{"formula": "LiMn3O6", "sg": "Immm, #71", "xc": "r²SCAN", "mean atomic volume [Å^3/atom]": 9}
{"formula": "OsBe2", "sg": "P-62m, #189", "xc": "r²SCAN", "mean atomic volume [Å^3/atom]": 10}
{"formula": "NiVO3", "sg": "R-3", "xc": "r²SCAN+rVV10", "mean atomic volume [Å^3/atom]": 10}
{"formula": "Lu4Ni3O9", "sg": "C2/m, #12", "xc": "r²SCAN", "mean atomic volume [Å^3/atom]": 11}
{"formula": "Sr2FeO3F", "sg": "P4/nmm", "xc": "r²SCAN+U", "mean atomic volume [Å^3/atom]": 14, "measured": "volume = 13.95 Å³/atom (diffraction)"}
{"formula": "Hf3Ta2N4", "sg": "R-3m", "case": "no spin", "xc": "r²SCAN", "mean atomic volume [Å^3/atom]": 12}
{"formula": "ZnGa2SiSb4", "sg": "I-42m, #121", "xc": "HSE06+D3", "mean atomic volume [Å^3/atom]": 27}
{"formula": "inverse spinel CuFe2O4", "sg": "Imma", "xc": "r²SCAN", "mean atomic volume [Å^3/atom]": 10}
{"formula": "TcO(SeO3)", "sg": "C2/m, #12", "case": "non-spin-polarized", "xc": "r²SCAN+rVV10", "mean atomic volume [Å^3/atom]": 12}
{"formula": "Li2PbO2", "sg": "P2_1/m, #11", "xc": "r²SCAN", "mean atomic volume [Å^3/atom]": 14}
{"formula": "theta-CuGa2", "xc": "r²SCAN", "mean atomic volume [Å^3/atom]": 15, "measured": "volume = 15.59 Å³/atom (diffraction)"}
{"formula": "K2HgSnTe4", "sg": "I-42m, #121", "xc": "r²SCAN+rVV10", "mean atomic volume [Å^3/atom]": 34}